DFT results

Calculations on Nb_W (next to 4 Mo and 4 W) in Ta2W3Mo2 in Fmm2, no. 42 (8.33% Nb doping) with PBEsol yield a lattice constant a of 3.178 Å, a lattice constant b of 4.520 Å, a lattice constant c of 31.35 Å, a mean distance from the doped site to its 8 nearest neighbours of 2.740 Å and a change in volume per atom of 0.381 %.
Calculations on SnSiGe2 in P31m, no. 157 with PBEsol yield a volume of 24.9 Å³ per atom.
Calculations on the (001) perovskite lanthanum scandium oxide surface (8.5 Å slab) with PBE yield a theoretical smallest direct gap of 3.595 eV. As measured, bulk LaScO3 (Pnma) has a band gap of 6.0 eV (onset of optical conductivity).
With MACE-MPA-0+D3(BJ) (machine-learned potential), we obtain for 4H-stannic sulfide in P6_3mc, no. 186 a volume of 22.2 Å³ per atom.
Calculations on InGaS2 in Pmn2_1, no. 31 with PBEsol yield a lattice constant a of 3.772 Å, a lattice constant c of 10.16 Å, a density of 4.848 g/cm³ and a mean distance to the nearest neighbour of 2.382 Å.
With LDA, we obtain for the (11-20) w-boron nitride surface in P6_3mc, no. 186 (11.5 Å slab) an electron affinity of 3.14 eV. Experimentally, BN (cubic, F-43m) has an electron affinity of -0.3 eV.
With AM05, we obtain for MnCdV2O7 in C2 (remark: not the ground state) a volume of 13.0 Å³ per atom.
Calculations on the (100) cubic germanium(II) telluride surface (6.0 Å slab) with PET-MAD-S 1.6 (machine-learned potential) yield a surface energy of 0.09 J/m².
With PBEsol, we obtain for the (11-20) TaSiC2 surface in R3m, no. 160 (4.8 Å slab) a mean distance to the nearest neighbour of 1.889 Å, a distance between the film's outermost nuclei of 3.372 Å and a shortest distance between two atoms of 1.815 Å.
With PBEsol, we obtain for a (11-20) slab of NbP (niobium monophosphide) in P-6m2, no. 187 (8.3 Å slab) a theoretical band gap of 0.00 eV. When bulk NbP (I41md) is measured, the band gap is 0 eV (a metal, no gap).
Calculations on Ga2Se3 in R-3c with MS2 yield a density of states at the Fermi level of 0.011 states/eV per atom.
Calculations on a neutral Si vacancy (site 3 of 4) in Ge3Si7 in C2 (30-atom cell, Ge-rich) with PET-OMat-S (machine-learned potential) yield a defect formation energy of 3.19 eV.
With PBE, we obtain for open-framework elemental silicon (Si24) a lattice constant a of 3.857 Å, a lattice constant b of 10.76 Å, a lattice constant c of 12.76 Å, a density of 2.113 g/cm³, a mean distance to the nearest neighbour of 2.356 Å and a shortest distance between two atoms other than H of 2.351 Å. In experiments on it, a = 3.815, b = 10.684, c = 12.628 Å (single crystal, 100 K, single-crystal X-ray diffraction, on the paper's own axes) and the density is 2.163 g/cm³ (Si24).
Calculations on the (010) TiVSi4 surface in Amm2, no. 38 (5.2 Å slab) with PBEsol (remark: doubtful: it includes the strain energy of another functional's geometry) yield a surface energy of 2.24 J/m².
Calculations on neutral V_N in Hf2ZrCN2 in P-3m1, no. 164 (cell size N_atoms = 24) with r²SCAN yield a density of states within about 0.4 eV of the Fermi level of 0.264 states/eV per atom.
With PBE, we obtain for the (100) Ni2GeSi surface in Pmn2_1, no. 31 (8.4 Å slab) a density of states within about 0.2 eV of the Fermi level of 0.471 states/eV per atom.
Calculations on the (11-20) surface of InAlSb2 in R3m (6.8 Å film) with HSE06@PBE yield a theoretical band gap of 0.64 eV.
With PBEsol, we obtain for α-cristobalite SiO2 in P41212 a theoretical smallest direct gap of 5.571 eV. In experiments on SiO2 (P42/mnm), the optical gap is 8.75 eV (single crystal, 290 K, optical absorption threshold).
With PBE, we obtain for the (10-11) surface of ilmenite-type LiNbO3 in R-3 (8.7 Å film) a mean distance to the nearest neighbour of 1.890 Å, a distance between the film's outermost nuclei of 8.041 Å and a shortest distance between two atoms of 1.769 Å.
Calculations on the (0001) hexagonal close-packed zirconium surface (10.2 Å slab) with PET-OMAD-S (machine-learned potential) yield a surface energy of 1.63 J/m². Experimentally, Zr (α (hcp), P63/mmc) has a mean surface energy of 1.9 J/m².
With HSE06, we obtain for a nanosheet of HfZrS4 in P2/m, no. 10 (1-layer) an electron affinity of 5.03 eV.
Calculations on a nanosheet of 2H-tungsten(IV) telluride in P6_3/mmc, no. 194 (2 layers thick) with r2SCAN+rVV10 yield an electron affinity of 3.73 eV.
Calculations on BaSi2 (barium silicide) in P6/mmm, no. 191 with PBE+D3(BJ) yield a density of states within about 0.2 eV of the Fermi level of 0.514 states/eV per atom.
With MACE-MPA-0 (machine-learned potential), we obtain for the (100) surface of AgCuS in Cmcm (5.9 Å film) a surface energy of 0.18 J/m².